DFT results

Within LDA, NaCl-type barium sulfide is found to have a Poisson's ratio (Hill average) of 0.271, a longitudinal speed of sound in a polycrystal of 4.400 km/s, a transverse speed of sound in a polycrystal of 2.466 km/s and an elastic Debye temperature of 260.1 K. TiHf2TaO8 (C222) was studied in MACE-MPA-0 (machine-learned potential) (remark: not the ground state; without LO-TO splitting), where its highest zone-center phonon frequency equals 713 cm⁻¹. Within PET-MAD-S 1.6+D3(BJ) (machine-learned potential), C16H11ClO (P1) is found to have a volume of 10.1 Å³ per atom. In the lab, it shows a volume of 10.22 Å³/atom (100 K, diffraction). Within HSE06, Cl4 Cu2 Mg1 (Fmm2) is found to have a calculated band gap of 3.49 eV.